DFT results

When the (100) surface of Hf4RhPd (Cmmm) (9.2 Å film) is calculated with PBEsol, the D(E) averaged from about 0.2 eV below to about 0.2 eV above EF is 0.801 states/eV per atom. We ran PBEsol on the AlRu₃Nb₂ (110) surface (P4/mmm) (8.7 Å film) (remark: doubtful) and found that its D(E) averaged from about 0.2 eV below to about 0.2 eV above EF is 0.532 states/eV per atom. We ran r²SCAN+SOC on Rh8Cu (I4/mmm) and found that its D(E) averaged from about 0.2 eV below to about 0.2 eV above EF is 1.608 states/eV per atom. We ran LDA on Bi₂PdY (P4/nmm) and found that its D(E) averaged from about 0.2 eV below to about 0.2 eV above EF is 0.559 states/eV per atom. We ran HSE06 on the AlFe₅Mn₂ (100) surface (I4/mmm) (7.7 Å film) and found that its D(E) averaged from about 0.2 eV below to about 0.2 eV above EF is 0.319 states/eV per atom, its spin polarization near the Fermi level is -20.05 % and its largest on-site spin moment is 3.732 μ_B. We ran rVV10 on the (001) surface of IrCo (I41/amd) (3.7 Å film) and found that its D(E) averaged from about 0.2 eV below to about 0.2 eV above EF is 1.840 states/eV per atom, its spin polarization near the Fermi level is -22.75 % and its largest on-site spin moment is 1.072 μ_B. We ran PBEsol on a slab model of the (001) surface of Mn₃P (about 9 Å thick, with Cr for the outermost Mn) (remark: doubtful) and found that its D(E) averaged from about 0.2 eV below to about 0.2 eV above EF is 0.895 states/eV per atom, its spin polarization near the Fermi level is 3.74 % and its largest on-site spin moment is 2.365 μ_B. We ran optB88-vdW on a 2D form of Ti₂PS₂ (R-3m) (1 layer) and found that its D(E) averaged from about 0.2 eV below to about 0.2 eV above EF is 0.491 states/eV per atom. When the AlCu₄Sc₅ (110) surface (P4/mmm) (9.1 Å film) is calculated with BEEF-vdW, the D(E) averaged from about 0.2 eV below to about 0.2 eV above EF is 0.966 states/eV per atom. When Ca2Al3 (Fdd2) is calculated with PBEsol, the D(E) averaged from about 0.2 eV below to about 0.2 eV above EF is 0.492 states/eV per atom, the shear modulus (VRH average) is 28.92 GPa, the Young's modulus (Voigt–Reuss–Hill average) is 71.91 GPa, the Voigt-Reuss-Hill Poisson ratio ν_VRH is 0.243, the longitudinal sound speed in the polycrystalline material is 6.158 km s⁻¹ and the transverse acoustic velocity vT in polycrystalline form is 3.587 km s⁻¹. When the (110) surface of MoNiCu2 (P4mm) (5.5 Å film) is calculated with HSE12s (remark: doubtful), the D(E) averaged from about 0.2 eV below to about 0.2 eV above EF is 0.625 states/eV per atom. We ran r2SCAN on a slab model of the (001) surface of CuPd₃Ba₃ (about 15 Å thick (on the ordered crystal's own axes), with Zn for the outermost Pd) and found that its D(E) averaged from about 0.2 eV below to about 0.2 eV above EF is 0.631 states/eV per atom. When the Ga₅Mg (110) surface (C2/m) (3.7 Å film) is calculated with PBEsol, the D(E) averaged from about 0.2 eV below to about 0.2 eV above EF is 0.493 states/eV per atom. We ran HSE12 on Co₃MoTi₄ (P4/mmm) and found that its D(E) averaged from about 0.2 eV below to about 0.2 eV above EF is 0.577 states/eV per atom. When the (101) surface of Ti4Ru5Ge (P4/mmm) (9.0 Å film) is calculated with PBEsol, the D(E) averaged from about 0.2 eV below to about 0.2 eV above EF is 0.509 states/eV per atom. We ran r²SCAN+SOC on HfPo (P6₃/mmc) and found that its D(E) averaged from about 0.2 eV below to about 0.2 eV above EF is 0.300 states/eV per atom. When the Rh₃Mn₂Si (010) surface (Cmmm) (18.9 Å film) is calculated with HSE06, the D(E) averaged from about 0.2 eV below to about 0.2 eV above EF is 0.224 states/eV per atom, the spin polarization near the Fermi level is 9.65 % and the largest on-site spin moment is 4.411 μ_B. When the PdNb (110) surface (P4/mmm) (7.9 Å film) is calculated with r²SCAN+rVV10, the D(E) averaged from about 0.2 eV below to about 0.2 eV above EF is 1.044 states/eV per atom. In experiments on Fe2B (I4/mcm), the ordered moment is 1.9 μB (tetragonal CuAl2-type, for Fe). We ran MS2 on tetragonal iron hemiboride (I4/mcm) and found that its D(E) averaged from about 0.2 eV below to about 0.2 eV above EF is 0.531 states/eV per atom, its spin polarization near the Fermi level is -12.87 % and its largest on-site spin moment is 2.192 μ_B. When the Hf₃Sb (110) surface (I-4) (15.7 Å film) is calculated with r2SCAN, the D(E) averaged from about 0.2 eV below to about 0.2 eV above EF is 0.778 states/eV per atom. When the Al₅Co₄V (110) surface (P4/mmm) (7.9 Å film) is calculated with SCAN+rVV10, the D(E) averaged from about 0.2 eV below to about 0.2 eV above EF is 0.642 states/eV per atom. We ran r²SCAN+SOC on the TaHfSi₂C₄ (11-20) surface (P3m1) (4.9 Å film) and found that its D(E) averaged from about 0.2 eV below to about 0.2 eV above EF is 0.151 states/eV per atom. When the Ta₂TiGe₃Si₃ (001) surface (C2) (20.0 Å film) is calculated with LDA, the D(E) averaged from about 0.2 eV below to about 0.2 eV above EF is 0.505 states/eV per atom. When the Au₄PtSc₅ (101) surface (P4/mmm) (13.2 Å film) is calculated with r²SCAN+SOC, the D(E) averaged from about 0.2 eV below to about 0.2 eV above EF is 0.610 states/eV per atom. We ran rev-vdW-DF2 on AlZnCu₂Sc₄ (R-3m) and found that its D(E) averaged from about 0.2 eV below to about 0.2 eV above EF is 0.890 states/eV per atom. When the Al₄Nb₂La (100) surface (I4/mmm) (3.5 Å film) is calculated with SG4, the D(E) averaged from about 0.2 eV below to about 0.2 eV above EF is 1.347 states/eV per atom. We ran r2SCAN on the iron tetraboride (010) surface (Pnnm) (7.9 Å film) and found that its D(E) averaged from about 0.2 eV below to about 0.2 eV above EF is 0.298 states/eV per atom, its spin polarization near the Fermi level is -33.41 % and its largest on-site spin moment is 1.085 μ_B. We ran r²SCAN+SOC on MoIr3Al2 (P4/mmm) and found that its D(E) averaged from about 0.2 eV below to about 0.2 eV above EF is 0.239 states/eV per atom. When a 2D form of Ta₅Te₂ (I4/mmm) (1 layer) is calculated with HSE06+D3(BJ), the D(E) averaged from about 0.2 eV below to about 0.2 eV above EF is 0.447 states/eV per atom. We ran r²SCAN+SOC on the (010) surface of Y2PtSi (Amm2) (5.9 Å film) and found that its D(E) averaged from about 0.2 eV below to about 0.2 eV above EF is 0.875 states/eV per atom. When the Cu₄Ni₃Co (11-20) surface (R3m) (6.2 Å film) is calculated with PBEsol, the D(E) averaged from about 0.2 eV below to about 0.2 eV above EF is 1.071 states/eV per atom, the spin polarization near the Fermi level is -58.13 % and the largest on-site spin moment is 1.831 μ_B. We ran HSE06 on the Cu₃La₂Si (10-10) surface (P6₃/mmc) (14.3 Å film) and found that its D(E) averaged from about 0.2 eV below to about 0.2 eV above EF is 0.476 states/eV per atom.